DFT results

## MgNd2Cu2 [P4/mbm], -2.4% biaxial strain in the (001) plane
PBEsol results
degree of spin polarisation around E_F: 81.54 %
max. atomic spin moment m_s: 3.177 Bohr magnetons
avg. in-plane stress (+ = tension): -0.972 GPa

## BaSnTi2O6 [#44]
PBE results
effective mass of electrons: 0.90 m_e

## ScGaO3 [#155], (0001) plane strained biaxially by -2.4%
PBE results
lowest ω_opt(Γ) (< 0 if imaginary): 162.9 1/cm

## moncheite (platinum ditelluride), under 3 GPa
PBE+D3(BJ) results
atomic volume: 23.2 Å³ per atom
observed: PtTe2 (P-3m1) at ambient pressure: volume 24.43 Å³/atom (diffraction)

## WSSe [#156]
GFN1-xTB (tight binding) results
total-energy difference E − E(ordered P63mc): -0.366 meV per atom

## SrCdVO4 [I4mm]
PBEsol results
net magnetization: 0.12 μB per atom

## SrScSn2Si2 [#38], (001) plane strained biaxially by -0.5%
PBE results
DOS near E_F (about ±0.2 eV): 0.435 states/eV per atom

## MnHfO2Br2 [#25], uniaxial [010] strain of +3.6%, laterally clamped
rev-vdW-DF2 results
max. atomic spin moment m_s: 4.358 Bohr magnetons
strain energy: 11.49 meV per atom
uniaxial tensile stress (negative in compression): 5.029 GPa